Calculated properties

Compound	Space group	Case	Method	Remark	Result	lab value
TiSi (titanium monosilicide)	Cmmm	-	r2SCAN	doubtful: it includes the strain energy of another functional's geometry	ΔE$_f$ -0.53 eV/atom	TiSi (orthorhombic, Pnma): formation enthalpy = -39.2 kcal/mol
Co2Al5	C2/m	Fe substituting for Co, 12.5% Fe	PBE	-	electronic density of states near the Fermi level (within about 0.4 eV) 0.427 states/eV per atom	-
L10 AuCu	-	(1 1 0)-oriented surface, t$_{film}$ = 6.1 Å	PBE	-	E$_{vac}$ − E$_F$ 4.95 eV	-
C5 Mo1 Si4	P3m1	Sb at the Si position (site 4 of 4), 1 out of 16	r2SCAN	-	a-axis lattice constant 3.104 Å; cell length c 13.28 Å; average bond length at the dopant site (4 nearest neighbors) 2.087 Å; volume change per atom 1.862 %	-
C2 Nb1 Ta1	P$\bar{6}$m2	(11$\bar{2}$0)-oriented surface, t$_{film}$ = 7.5 Å	r2SCAN	doubtful: it includes the strain energy of another functional's geometry	surface energy γ 2.65 J m⁻²	-
Ge1 Si14 Sn1	R3	-	SevenNet-0 (machine-learned potential)	-	G$_H$ 20.51 GPa; E$_{Hill}$ 55.59 GPa; single-crystal elastic constant C11 89.20 GPa; single-crystal elastic constant C12 51.61 GPa; single-crystal elastic constant C13 50.94 GPa; single-crystal elastic constant C33 89.41 GPa	-
Mg3La	Fm-3m	-	PBEsol	-	Hill-averaged Poisson ratio 0.218; speed of sound (longitudinal, polycrystalline) 4.721 km/s; v$_t$ (polycrystal) 2.834 km/s; θ$_D$^el 316.8 K	-
N8 Si3 Ti3	P$\bar{6}$	Ga at the Ti position, 1 out of 6	LDA	doubtful: the moment doesn't fit the electron count, so bands are partly filled on this k-mesh	M$_{tot}$ per cell 0.795 Bohr magnetons; largest local magnetic moment (spin contribution) 0.150 Bohr magnetons	-
Ag1 Al1	P$\bar{6}$m2	neutral missing Ag atom, 36-atom host supercell, Al-rich regime	PET-OMAD-S (machine-learned potential)	-	defect formation energy 0.51 eV	-
Hf1 S4 Sn1	Imma	(1 1 0)-oriented surface, t$_{film}$ = 5.1 Å	PBE0@PBE	-	ionisation energy 7.04 eV	-
SnF$_2$ (stannous fluoride)	P4$_1$2$_1$2	(0 0 1)-oriented surface, t$_{film}$ = 6.3 Å	PBEsol	-	theoretical smallest valence-to-conduction band gap at the same k-point 3.037 eV	-
Al1 As3 Ga2 In3 P3	Cm	(0 1 0)-oriented surface, t$_{film}$ = 18.3 Å	PBE	-	ionisation energy 4.83 eV	-
Cd1 Mg1 O8 W2	P2	-	PBE	-	average volume per atom 12.1 Å^3/atom	-
Al1 In1 P1 Sb1	P3m1	neutral missing Sb atom, 36-atom supercell, referenced to the pure elements	LAK	doubtful: it includes the strain energy of another functional's geometry	defect formation energy 3.40 eV	-
CdHgZn2Se3S	Pm	-	PBEsol	-	ΔE$_f$ -0.51 eV/atom	-
rutile tin dioxide	P4$_2$/mnm	(1 0 0)-oriented surface, t$_{film}$ = 9.5 Å	PBEsol	-	average nearest-neighbor distance 2.041 Å; geometric slab thickness excluding atomic radii 9.305 Å; separation of the closest pair of atoms 2.015 Å	-
Ba2 O6 Ti1 Zr1	Fm$\bar{3}$m	-	r2SCAN	-	theoretical widest DOS gap near the Fermi level E$_F$ 2.812 eV; theoretical HOMO-LUMO energy gap ΔE$_{HL}$ 2.812 eV	Ba2 O6 Ti1 Zr1 (alloy, Pm-3m): band gap = 3.3 eV (diffuse reflectance)
Ge1 S2 Se4 Sn2	-	neutral Ge-on-Sn antisite defect (next to 3 S and 3 Se) in a sheet, simulation box of 27 atoms	PBEsol	doubtful	ionisation energy 5.76 eV	-
HfSi (hafnium monosilicide)	P6$_3$/mmc	(10$\bar{1}$0)-oriented surface, t$_{film}$ = 6.5 Å	PBEsol	-	E$_{vac}$ − E$_F$ 4.54 eV	-
Al2B3As4P	Cm	-	PET-MAD-S 1.6+D3(BJ) (machine-learned potential)	-	ΔE$_f$ -0.16 eV/atom	-
As1 In2 P1	R3m	(11$\bar{2}$0)-oriented surface, t$_{film}$ = 6.4 Å	PBE	-	ionisation energy 5.06 eV	-
Mo1 W1	P4/mmm	neutral Mo-on-W antisite defect, biaxially strained by +0.75% in the (001) plane, supercell of 32 atoms, tungsten-rich	PET-OMAD-S (machine-learned potential)	-	defect formation energy 0.01 eV	-
W (tungsten)	-	(111) slab, thickness ~7 Å, Au replacing the outermost W atoms	optB86b-vdW	-	electronic density of states near the Fermi level (within about 0.2 eV) 0.916 states/eV per atom	-
Nb1 O5 Ta1	Pmn2$_1$	-	MACE-MPA-0 (machine-learned potential)	-	average volume per atom 14.4 Å^3/atom	-
Ag1 Al2 Co1	P4/mmm	(1 1 0)-oriented surface, t$_{film}$ = 8.1 Å	PBEsol	-	E$_{vac}$ − E$_F$ 4.79 eV	-
Al1 Ga1 S3	R3c	-	PBEsol	-	effective mass of electrons 0.17 m_e	-
Hf1 Mg2 O6 Si1	R3	Ga at the Hf position, 1 out of 4	PBEsol	-	a-axis lattice constant 5.022 Å; cell length c 13.51 Å; average bond length at the dopant site (6 nearest neighbors) 2.019 Å; volume change per atom -1.010 %	-
CsCl-type TaMo	-	-	EAM (force field)	-	average volume per atom 16.7 Å^3/atom	-
Al2 Nb1 Ni1	I$\bar{4}$m2	(1 0 0)-oriented surface, t$_{film}$ = 5.7 Å	PBE	-	E$_{vac}$ − E$_F$ 4.22 eV	-
rock-salt hafnium nitride	Fm$\bar{3}$m	(0 0 1)-oriented surface, t$_{film}$ = 18.0 Å	PBEsol	-	surface energy γ 1.73 J m⁻²	-
O4 Si1 Sn1	Pmn2$_1$	-	SevenNet-0 (machine-learned potential)	-	ΔE$_f$ -2.03 eV/atom	-
Ge2 S1 Te1	Cm	(0 1 0)-oriented surface, t$_{film}$ = 12.1 Å	HSE06	-	electron affinity (EA) 3.93 eV	-